According to PBE+U, YCr2CdO6 (Pm) has an enthalpy of formation of -2.5 eV/atom.
According to DFT-PBEsol, GaAlIn2O6 (R3) (+1.5% shear strain between [1-100] and [0001]) has an average nearest-neighbour interatomic distance of 1.955 Å, a minimum first-shell distance around Al of 1.887 Å and a maximum first-shell bond length around aluminum of 2.008 Å.
According to DFT-PBE, MgZnO2 (P-4m2) (+1.2% biaxial strain in the (100) plane) (remark: without LO-TO splitting) has an ω_max(Γ) of 506 cm^-1.
At the DFT-r2SCAN level, Ag3Ca3AsP2 (P3) shows an enthalpy of formation of -0.9 eV/atom.
At the DFT-PBEsol level, InYN2 (P4/nmm) shows a CBM effective mass of 0.27 mₑ.
In experiments on SnO2 (P42/mnm), the volume is 11.91 Å³/atom (diffraction). According to DFT-PBE, rutile tin dioxide has a mean atomic volume of 13 A^3/atom.
According to DFT-PBE, Cu3Pt2 (I4/mmm) has an enthalpy of formation of -0.1 eV/atom.
According to EAM (force field), TiTaW2Mo4 (R-3m) (+1% biaxial strain in the (0001) plane) has an E_strained − E_unstrained of 4.216 meV atom⁻¹ and a mean biaxial stress (tension positive) of 4.166 GPa.
According to DFT (LDA), Cd3TeS2 (Cmc2_1) (+1.2% uniaxial strain along [100]) has a mean atomic volume of 27 A^3/atom.
At the DFT-PBEsol level, PZT 50/50 (I4/m) shows a hole effective mass mh* harmonically averaged over directions of 0.645 mₑ.
According to DFT (LDA), SrBaOSe (P4/mmm) (on the lattice of BaSrOS) has a hole effective mass mh* harmonically averaged over directions of 0.991 mₑ.
At the DFT (LDA) level, Ni2PdPt3Fe2 (Pmm2) shows a N(E) within ~0.2 eV of EF of 0.963 states/eV per atom, a spin polarization near the Fermi level of -53.61 % and a maximum local spin moment of 3.121 μ_B.
At the TPSS level, NaGeI3 (Pm-3m) shows an enthalpy of formation of -0.7 eV/atom.
At the DFT-PBE level, AlAuCa6 (C2/m) shows a mean atomic volume of 34 A^3/atom.
When unstrained CoAl2O4 (spinel, Fd-3m) is measured, the ordered moment is 1.9 μB (for Co, collinear, along [001]). According to DFT-r2SCAN, cobalt aluminate (Fd-3m) (on the lattice of CoNi2O4) has a maximum local spin moment of 2.456 μ_B.
At the SevenNet-l3i5 (machine-learned potential) level, Ba2BiTaO6 (P4/mmm) shows a mean atomic volume of 16 A^3/atom.
According to DFT-HSE06, Sn2ZrTiO6 (Pmm2) has a calculated direct band gap of 2.660 eV.
At the EAM (force field) level, Ni2Pd5Co3 (P3m1) shows a c44 of 44.40 GPa, a ν (Hill average) of 0.357, a polycrystalline longitudinal elastic wave velocity vl of 4.805 km s⁻¹, a speed of sound (shear waves, polycrystal) of 2.266 km s⁻¹ and a Debye temperature ΘD from the average sound velocity of 321.5 K.
At the MACE-MPA-0 (machine-learned potential) level, ZrWO5 (I4mm) shows a mean atomic volume of 20 A^3/atom.
According to DFT-r2SCAN, a sheet of InS has an E_vac − E_CBM of 4.5 eV.
At the MACE-MPA-0 (machine-learned potential) level, Sn2InCu (P-6m2) shows a c44 of 17.39 GPa, a ν (Hill average) of 0.386, a polycrystalline longitudinal elastic wave velocity vl of 3.007 km s⁻¹, a speed of sound (shear waves, polycrystal) of 1.294 km s⁻¹ and a Debye temperature ΘD from the average sound velocity of 150.0 K.
According to DFT (LDA), CsCl-type ZnLa (remark: without LO-TO splitting) has an ω_max(Γ) of 119 cm^-1.
Measurements on unstrained SiC (3C (zinc blende), F-43m) find a highest zone-centre phonon of 797.5 cm⁻¹ (292 K, FTIR reflectance). At the PET-OMat-S (machine-learned potential) level, 3C-silicon carbide (+0.5% biaxial strain in the (111) plane) (remark: without LO-TO splitting) shows an ω_max(Γ) of 776 cm^-1.
According to DFT-r2SCAN, Li2Mg (Fd-3m) has a mean atomic volume of 20 A^3/atom.
According to B3LYP, Ge8S3Se5 (C2/m) has a calculated direct band gap of 0.264 eV.
In the lab, ZnSe (F-43m) shows a band gap of 2.7 eV (zincblende, 298 K). At the HSE06@PBE level, zinc selenide shows a calculated direct band gap of 2.378 eV.
According to SevenNet-l3i5 (machine-learned potential), chalcopyrite lithium indium telluride (I-42d) (remark: without LO-TO splitting) has an ω_max(Γ) of 311 cm^-1.
At the r2SCAN+D3(BJ) level, Si3C (P-4m2) (+1.2% biaxial strain in the (001) plane) shows a N(E) within ~0.2 eV of EF of 0.064 states/eV per atom.
At the PBE+D3(BJ) level, Ga4Te2SeS (P3m1) shows a compression modulus of 30 GPa.
According to DFT-PBE, TaSi5C6 (R3) has a mean atomic volume of 11 A^3/atom.
Experimentally, unstrained GaInO3 (β-Ga2O3 type, C2/m) has a band gap of 3.3 eV (approximate). According to GW (G0W0@PBE), hexagonal GaInO3 (+1.5% uniaxial strain along [0001]) has a calculated Eg of 2.9 eV.
At the DFT-PBE level, Al5C3N (P6_3mc) (remark: doubtful: it includes the strain energy of another functional's geometry) shows an enthalpy of formation of -0.4 eV/atom.